First-principles data

Na₃LiFe₄O₈ (#1) by DFT-PBE -> maximum site-projected spin moment 3.243 Bohr magnetons
Ti₂FeAlO₆ (#25) by vdW-DF-C09 (remark: doubtful) -> maximum site-projected spin moment 3.559 Bohr magnetons
Sb₂RuFeO₆ (#146) by DFT-HSE06 (remark: doubtful) -> maximum site-projected spin moment 4.156 Bohr magnetons
Ba₅Cr₅O₁₄ (#12) by PBE+U -> maximum site-projected spin moment 2.870 Bohr magnetons; vs experiment: Ba5Cr5O14 (5-layer polytype, P-3m1): ordered moment 2.1 μB (for Cr, 5 K, neutron powder diffraction)
Ni₄Sn₂As₂O₁₃ (#44) by DFT-r2SCAN -> maximum site-projected spin moment 1.660 Bohr magnetons
Mn₂SeTe (#10), uniaxially strained by -1.5% along [001] by rSCAN -> maximum site-projected spin moment 4.259 Bohr magnetons
chromium(III) tantalate (#65), under biaxial strain of -1% in the (001) plane by DFT-PBE -> maximum site-projected spin moment 2.781 Bohr magnetons, strain energy per atom 2.907 meV per atom, ⟨σ_∥⟩ (tension positive) -3.922 GPa
Ba₂SrMn₂O₆ (#139) by DFT-r2SCAN -> maximum site-projected spin moment 3.690 Bohr magnetons
Na4AuNiO5 (Cmcm) by PBE+U -> maximum site-projected spin moment 1.970 Bohr magnetons
Li₃CuF₆ (#14) by DFT-HSE06 -> maximum site-projected spin moment 1.199 Bohr magnetons
cobaltous fluoride (#136), under biaxial strain of +1.6% in the (001) plane by DFT (LDA) -> maximum site-projected spin moment 2.648 Bohr magnetons; vs experiment: unstrained CoF2 (P42/mnm): ordered moment 2.57 μB (for Co, at a low temperature)
Mn₂PI (#8) by DFT-HSE06 -> maximum site-projected spin moment 4.196 Bohr magnetons